Calculated properties

Within r2SCAN, PdSnTh (310) (space group F-43m, no. 216) is found to have a surface energy of 1.39 J/m².

Mg5O12Zn7 (space group Pm, no. 6) was studied in r2SCAN+rVV10, averaged at 300 K, where its mean hole mass equals 3.95 mₑ.

ordered Mg0.5Zn0.5P2 (space group P4_1, no. 76) was studied in the study of doping limits (r2SCAN, against HSE06's band edges), where its p-type doping limit above the valence-band top equals 0.04 eV, its n-type doping limit below the conduction-band bottom equals -0.13 eV and its higher doping limit equals 0.04 eV.

Within r2SCAN, O3S (space group P2_12_12_1, no. 19) is found to have a bulk modulus of 9 GPa.

B3Hf3Sb2 (space group P-3m1, no. 164) was studied in r2SCAN, where its volume equals 16.0 Å³ per atom.

Within r2SCAN+rVV10, Cl2H6Li3O6Sb (space group C2, no. 5) is found to have a volume of 10.8 Å³ per atom.

Experimentally, Ag3AuSe2 (I4132) has a band gap of 0.9 eV (powder, diffuse reflectance). Within HSE06, Ag3AuSe2 (space group I4132) is found to have a theoretical least direct gap of 0.93 eV and a theoretical band gap with spin-orbit coupling of 0.95 eV.

Within r2SCAN+rVV10, Nb2InC MAX phase (space group P63/mmc) is found to have a net moment of 0.00 μB per atom.